Calculated properties

As measured, unstrained SnO2 (rutile, P42/mnm) has a highest zone-centre phonon of 776 cm⁻¹ (single crystal, B2g, Raman). MACE-MPA-0 (machine-learned potential) predicts that rutile tin(IV) oxide (P42/mnm) (+1.5% uniaxial strain along [001]) (remark: without LO-TO splitting) has a highest optical phonon frequency at Γ of 705 cm-1.
PET-OMat-S (machine-learned potential) predicts that Sc3BSn (Pm-3m) (-1% uniaxial strain along [111]) (remark: without LO-TO splitting) has a highest optical phonon frequency at Γ of 499 cm-1.
r2SCAN gives Nb3Mo intermetallic (Fm-3m) (remark: without LO-TO splitting) a highest optical phonon frequency at Γ of 240 cm-1.
PBE predicts that ordered PbS0.5Se0.5 (Pmm2) (remark: without LO-TO splitting) has a highest optical phonon frequency at Γ of 106 cm-1.
SevenNet-0 (machine-learned potential) gives CoRh2 intermetallic (Fm-3m) (remark: without LO-TO splitting) a highest optical phonon frequency at Γ of 229 cm-1.
SevenNet-0 (machine-learned potential) predicts that ruthenium silicide (RuSi2) (Fm-3m) (on the lattice of NiSi2) (remark: without LO-TO splitting) has a highest optical phonon frequency at Γ of 304 cm-1.
SevenNet-0 (machine-learned potential) predicts that Ba3SrZr2Nb2O12 (I4mm) (remark: without LO-TO splitting) has a highest optical phonon frequency at Γ of 754 cm-1.
MACE-MPA-0 (machine-learned potential) gives Mg6S4TeSe (R3) (remark: without LO-TO splitting) a highest optical phonon frequency at Γ of 326 cm-1.
SevenNet-0 (machine-learned potential) gives TaTi2C2Si (P-6m2) (remark: without LO-TO splitting) a highest optical phonon frequency at Γ of 649 cm-1.
PBE gives tin hafnium oxide (SnHfO4) (Cmmm) (on the lattice of SnGeO4) (remark: without LO-TO splitting) a highest optical phonon frequency at Γ of 904 cm-1.
LDA gives RuPdAl2 (P4/mmm) (remark: without LO-TO splitting) a highest optical phonon frequency at Γ of 400 cm-1.
PBE gives gallium aluminum oxide (GaAlO3) (R-3) (+0.8% biaxial strain in the (0001) plane) (remark: without LO-TO splitting) a highest optical phonon frequency at Γ of 674 cm-1.
rVV10 predicts that NiCu2Al (F-43m) (remark: without LO-TO splitting) has a highest optical phonon frequency at Γ of 296 cm-1.
PET-MAD-S 1.6 (machine-learned potential) gives BaSiF6 (barium fluosilicate) (P2/m) (remark: without LO-TO splitting) a highest optical phonon frequency at Γ of 936 cm-1.
PBEsol gives BaSrTi2O6 (BST 50/50) (Amm2) (+1.2% biaxial strain in the (001) plane) (remark: without LO-TO splitting) a highest optical phonon frequency at Γ of 682 cm-1.
In experiments on InSb (zinc blende, F-43m) at ambient pressure, the highest zone-centre phonon is 180 cm⁻¹ (Raman spectroscopy). PET-MAD-S 1.6 (machine-learned potential) gives InSb (indium monoantimonide) (P4/mmm) (at 1 GPa) (remark: without LO-TO splitting) a highest optical phonon frequency at Γ of 131 cm-1.